Calculated properties

CoAuInSb (P2/m, #10), ordered Pm structure with 67% unlike-atom pairs by PET-OMat-S (machine-learned potential) → V/N 20.3 Å³ per atom
L11 PtCu (R-3m), -1.5% uniaxial strain along [11-20] by r²SCAN → V/N 13.6 Å³ per atom
Nb5Te2 (I4/mmm), -2% biaxial strain in the (001) plane by r²SCAN+D3(BJ) → V/N 20.4 Å³ per atom
Pb3CdSe4 (P4/mmm), -1.5% uniaxial strain along [110] by PET-MAD-S 1.6 (machine-learned potential) → V/N 27.8 Å³ per atom
CaEu2Al6Ge6 (P-31m) by PET-OMat-S (machine-learned potential) → V/N 22.2 Å³ per atom
MgZn$_{2}$O$_{3}$ (P3m1, #156) by r²SCAN → V/N 11.8 Å³ per atom
Ni$_{5}$InAs (P4/mmm, #123) by rMS-RPBEl → V/N 12.9 Å³ per atom
PtNiSi2 (Pm), +1.6% biaxial strain in the (001) plane by r²SCAN → V/N 13.7 Å³ per atom
hafnium oxide (HfO$_{2}$) (Pca2$_{1}$, #29), uniaxial [001] strain of -1.5% by PET-OMat-S+D3(BJ) (machine-learned potential) → V/N 11.0 Å³ per atom [observed: unstrained HfO2 (P21/c): volume 11.53 Å³/atom (diffraction)]
NiAgSn$_{6}$ (R-3, #148) by r²SCAN → V/N 24.2 Å³ per atom
Ag$_{4}$SnSb (P4mm, #99) by r²SCAN → V/N 20.7 Å³ per atom
CsPo (Pbam, #55), biaxially strained by +2% in the (001) plane by HSE → V/N 50.7 Å³ per atom
InGa$_{3}$P$_{4}$ (P3m1, #156), biaxially strained by -2% in the (10-10) plane by rev-vdW-DF2 → V/N 21.2 Å³ per atom
C$_{18}$H$_{16}$Cl$_{2}$N$_{4}$O$_{2}$S$_{2}$ (P-1, #2) by HSE06+D3 → V/N 11.0 Å³ per atom [observed: volume 11.07 Å³/atom (300 K, diffraction)]
Ir$_{5}$Ni$_{7}$ (P3m1, #156) by SevenNet-0 (machine-learned potential) → V/N 12.6 Å³ per atom
Mn$_{3}$Ni$_{5}$ (Cmmm, #65), uniaxial [010] strain of +2% by PET-OMat-S (machine-learned potential) → V/N 11.8 Å³ per atom
InB4Sb5 (Imm2) by r²SCAN → V/N 20.8 Å³ per atom
MgSc$_{2}$Ir (P4/mmm, #123), biaxially strained by +0.5% in the (110) plane by GGA-PBEsol → V/N 20.0 Å³ per atom
HgZn$_{3}$STe$_{3}$ (R3m, #160) by PET-MAD-S 1.6 (machine-learned potential) → V/N 27.8 Å³ per atom
Sc$_{4}$Pd$_{2}$AgIn (R-3m, #166), biaxially strained by +1% in the (11-20) plane by r²SCAN → V/N 19.7 Å³ per atom
Cu3AsS4 (P-43m) by MACE-MPA-0 (machine-learned potential) → V/N 18.7 Å³ per atom [observed: Cu3AsS4 (Pmn21): volume 18.27 Å³/atom (diffraction)]
ordered In0.2Ga0.2Al0.6Sb (R3m), R3m-type order, 14% pairs of dissimilar atoms by r²SCAN → V/N 30.5 Å³ per atom
titanium diselenide (TiSe$_{2}$) (R-3m, #166) by vdW-DF2 → V/N 25.3 Å³ per atom [observed: TiSe2 (P-3m1): volume 21.60 Å³/atom (diffraction)]
niobium pentafluoride (NbF$_{5}$) (P4/n, #85), at a pressure of 4.5 GPa by r²SCAN+D3(BJ) → V/N 11.6 Å³ per atom [observed: NbF5 (C2/m) at ambient pressure: volume 14.72 Å³/atom (diffraction)]
RhCo2Ni2Al5 (P4/mmm) by r²SCAN → V/N 11.9 Å³ per atom
SnAu$_{2}$H$_{8}$ (P-1, #2), uniaxial [100] strain of +0.8% by rev-vdW-DF2 → V/N 11.5 Å³ per atom
Ti$_{3}$Pb (I4/mmm, #139) by GGA-PBEsol → V/N 18.0 Å³ per atom
CaPb$_{3}$Ge$_{2}$O$_{8}$ (C2, #5), uniaxial [010] strain of -1% by r²SCAN → V/N 15.2 Å³ per atom
Sn$_{4}$PbSe$_{5}$ (I4/m, #87), uniaxial [100] strain of -1.2% by SG4 → V/N 26.3 Å³ per atom
Ni6PtPd (Cm) by EAM (force field) → V/N 11.7 Å³ per atom
PbHg$_{2}$Te$_{3}$ (P-3m1, #164) by r²SCAN+rVV10 → V/N 29.6 Å³ per atom
Sr2NiSeO6 (I4/m) by r²SCAN (remark: not the ground state) → V/N 11.5 Å³ per atom